{"formula": "ordered In0.25Ga0.75N", "sg": "Cm, #8", "xc": "hybrid DFT (HSE06)", "theoretical smallest valence-to-conduction band separation at the same k-point [eV]": 2.21, "theoretical SOC-corrected band gap [eV]": 2.21, "density ρ [g/cm³]": 6.39, "formation energy with respect to competing phases [meV atom⁻¹]": 72, "expt.": "In0.25Ga0.75N (alloy, wurtzite, P63mc): band gap = 2.71 eV (film, spectroscopic ellipsometry)"}
{"formula": "In2SrP2", "sg": "P6_3/mmc, #194", "xc": "hybrid DFT (HSE06)", "theoretical smallest valence-to-conduction band separation at the same k-point [eV]": 0.94, "theoretical SOC-corrected band gap [eV]": 0.94}
{"formula": "BiLa3O6", "sg": "R-3, #148", "xc": "hybrid DFT (HSE06)", "theoretical smallest valence-to-conduction band separation at the same k-point [eV]": 3.97, "theoretical SOC-corrected band gap [eV]": 3.49}
{"formula": "GaZn2CuSe4", "sg": "I-4, #82", "xc": "hybrid DFT (HSE06)", "theoretical smallest valence-to-conduction band separation at the same k-point [eV]": 1.64, "theoretical SOC-corrected band gap [eV]": 1.55, "density ρ [g/cm³]": 5.32, "formation energy with respect to competing phases [meV atom⁻¹]": 6}
{"formula": "AuAgO2", "sg": "P2_1/c, #14", "xc": "hybrid DFT (HSE06)", "theoretical smallest valence-to-conduction band separation at the same k-point [eV]": 2.21, "theoretical SOC-corrected band gap [eV]": 1.91, "density ρ [g/cm³]": 9.47, "formation energy with respect to competing phases [meV atom⁻¹]": -16}
{"formula": "LaBiO3", "sg": "R3c", "xc": "B3LYP", "theoretical smallest valence-to-conduction band separation at the same k-point [eV]": 5.03, "theoretical SOC-corrected band gap [eV]": 4.70, "density ρ [g/cm³]": 6.55, "formation energy with respect to competing phases [meV atom⁻¹]": 87}
{"formula": "Al2Ca2SiO7", "sg": "P-42_1m, #113", "xc": "hybrid DFT (HSE06)", "theoretical smallest valence-to-conduction band separation at the same k-point [eV]": 6.34}
{"formula": "Co2GeO4", "sg": "Fd-3m, #227", "xc": "hybrid DFT (HSE06)", "theoretical smallest valence-to-conduction band separation at the same k-point [eV]": 3.45, "density ρ [g/cm³]": 5.86, "formation energy with respect to competing phases [meV atom⁻¹]": -17, "expt.": "band gap = 3.16 eV (diffuse reflectance)"}